Calculated properties

tetragonal rubidium calcium niobate [P4/mmm, tetragonal] by PBEsol (remark: doubtful: it includes the strain energy of another functional's geometry) -> ΔE_f -2.87 eV atom⁻¹
tetragonal ordered Hf0.6Zr0.4N [I4/mmm, tetragonal], strained +2.25% in shear between [100] and [001] by LDA -> electronic density of states near the Fermi level (within about 0.2 eV) 0.310 states/eV per atom, strain energy per atom 2.369 meV atom⁻¹, τ 2.971 GPa
orthorhombic ordered W0.75Mo0.25Se2 [Pmm2, orthorhombic], under 1.5 GPa pressure by GLLB-SC -> m_h* (harmonic average over directions) 0.810 m0
rhombohedral BFO [R3c, rhombohedral] by SevenNet-0 (machine-learned potential) (remark: not the ground state) -> volume 12.9 Å^3/atom; vs experiment: volume 12.40 Å³/atom (10 K, diffraction)
orthorhombic MnNa2RbO3 [Pnma, orthorhombic] by PBE+U -> ΔE_f -1.72 eV atom⁻¹
CuAu-ordered GaSb0.5As0.5, under biaxial strain of +1% in the (001) plane by PET-OMat-S (machine-learned potential) -> volume 27.2 Å^3/atom
La2RuAlO6 [P4/mmm] by PBEsol -> a-axis lattice constant 3.853 angstrom, unit-cell edge length c 7.692 angstrom, volumetric mass density 7.299 g/cc, average nearest-neighbor distance 2.057 angstrom
cubic PbCdLi2 [Fm-3m, cubic], fixed Li2CdSb cell by r²SCAN -> electronic density of states near the Fermi level (within about 0.2 eV) 0.318 states/eV per atom
trigonal ReSnSe4 [P3m1, trigonal], under 4 GPa pressure by rev-vdW-DF2 -> calculated electronic band gap 0.00 eV
trigonal ordered Cd0.5Zn0.5S [P3m1, trigonal] by LDA -> elastic tensor component C33 137.2 GPa, elastic tensor component C44 21.12 GPa, ν_H 0.345, longitudinal wave velocity of the polycrystalline aggregate 4.728 km/s, transverse sound velocity v_t of the polycrystalline aggregate 2.297 km/s, Debye temperature Θ_D from the average sound velocity 276.7 K
TaNbO5 [Pmn21] by LDA -> longest center-to-vertex distance in the Nb coordination polyhedron 2.198 angstrom
monoclinic rubidium germanium iodide [P2_1/m, monoclinic] by LDA -> effective mass of electrons 0.56 m0
cubic VNdO3 [Pm-3m, cubic], under 1.5 GPa pressure by PBEsol -> a-axis lattice constant 3.795 angstrom, volumetric mass density 7.389 g/cc, average nearest-neighbor distance 2.055 angstrom, shortest Nd–neighbor distance in the first coordination shell 2.683 angstrom, longest center-to-vertex distance in the Nd coordination polyhedron 2.683 angstrom, volumetric change -0.696 %; vs experiment: VNdO3 (Pm-3m) at ambient pressure: a = 3.89 Å (diffraction); VNdO3 (perovskite, Pnma) at ambient pressure: density 6.868 g/cm³ (from unit-cell volume)
cubic perovskite cesium magnesium fluoride, uniaxial strain ∥ [111]: +3% by MACE-MPA-0 (machine-learned potential) -> strain energy per atom 4.507 meV atom⁻¹, applied uniaxial stress (σ > 0 for tension) 3.122 GPa
rhombohedral ordered Cd0.5Zn0.5Se0.5Te0.5 [R3m, rhombohedral], under biaxial strain of +0.8% in the (0001) plane by PBE -> volume 29.7 Å^3/atom
monoclinic WTi [P2_1/m, monoclinic], under biaxial strain of +1% in the (001) plane by r²SCAN (remark: without LO-TO splitting) -> ω_max(Γ) 268 cm⁻¹
rhombohedral Hg4Sb [R-3m, rhombohedral] by PBEsol -> a-axis lattice constant 3.397 angstrom, volumetric mass density 12.71 g/cc, average nearest-neighbor distance 3.082 angstrom, shortest Sb–neighbor distance in the first coordination shell 3.203 angstrom, longest center-to-vertex distance in the Sb coordination polyhedron 3.397 angstrom
hexagonal Fe3Ge2 [P-6m2, hexagonal] by LDA -> transverse sound velocity v_t of the polycrystalline aggregate 3.154 km/s, Debye temperature Θ_D from the average sound velocity 449.9 K
trigonal NiFe2 [P-3m1, trigonal] by PBE -> calculated electronic band gap 0.00 eV
In3GaNSb3 [Amm2] by PET-MAD-S 1.6 (machine-learned potential) -> Voigt–Reuss–Hill shear modulus 22.37 GPa, VRH-averaged elastic modulus E 58.98 GPa, ν_H 0.318, Vickers hardness (empirical model) 3.378 GPa, longitudinal wave velocity of the polycrystalline aggregate 3.761 km/s, transverse sound velocity v_t of the polycrystalline aggregate 1.942 km/s
RuSi [P213], on the lattice of CoSi by WC -> calculated electronic band gap 0.20 eV
Sr2HfSnO6 [P4/mmm] by PBEsol -> volumetric mass density 6.927 g/cc, average nearest-neighbor distance 2.205 angstrom, a-axis lattice constant 5.764 angstrom, unit-cell edge length c 4.102 angstrom, mean bond length between the Hf site and its 6 nearest neighbours 2.049 angstrom
tetragonal Al2CoMo [P4/mmm, tetragonal] by LDA (VWN) -> electronic density of states near the Fermi level (within about 0.2 eV) 0.637 states/eV per atom, average electron speed at the Fermi level 3.811 10⁵ m/s
beta-cobalt by WC -> electronic density of states near the Fermi level (within about 0.2 eV) 1.138 states/eV per atom, average electron speed at the Fermi level 3.753 10⁵ m/s, spin polarization near E_F -72.63 %, maximum atom-resolved spin moment 1.634 μB; vs experiment: Co (cubic close-packed (fcc), nanocrystalline, Fm-3m): ordered moment 1.8 μB (film, 21.6 nm, for Co, 300 K, SQUID magnetometry)
trigonal Ti3LiS6 [P-3m1, trigonal] by PBE+D3(BJ) -> volume 16.8 Å^3/atom
trigonal AlGaNAs [P3m1, trigonal] by r2SCAN+rVV10 -> electronic density of states near the Fermi level (within about 0.2 eV) 0.068 states/eV per atom
monoclinic AlGa4InP6 [Cm, monoclinic] by GFN1-xTB (tight binding) -> lowest zone-centre optic mode frequency (negative when imaginary) 53.40 cm⁻¹
MgSnSeTe [P-6m2] by rev-vdW-DF2 -> volume 35.8 Å^3/atom
orthorhombic ordered In0.75Ga0.25Se [Cmmm, orthorhombic] by PBEsol -> lowest zone-centre optic mode frequency (negative when imaginary) 49.16 cm⁻¹
orthorhombic VTaTi2Si4 [Pmmm, orthorhombic] by PBEsol -> a-axis lattice constant 3.483 angstrom, b-axis lattice constant 4.321 angstrom, unit-cell edge length c 7.483 angstrom, volumetric mass density 6.489 g/cc, average nearest-neighbor distance 2.536 angstrom, shortest Ta–neighbor distance in the first coordination shell 2.613 angstrom
tetragonal CuSn [P4/mmm, tetragonal] by WC -> calculated electronic band gap 0.00 eV
rhombohedral ordered Ga0.5Al0.5 [R-3m, rhombohedral], under biaxial strain of +3% in the (10-10) plane by PBE -> a-axis lattice constant 2.880 angstrom, volumetric mass density 4.541 g/cc, longest center-to-vertex distance in the Ga coordination polyhedron 3.063 angstrom, lattice strain perpendicular to the (10-10) planes -5.326 %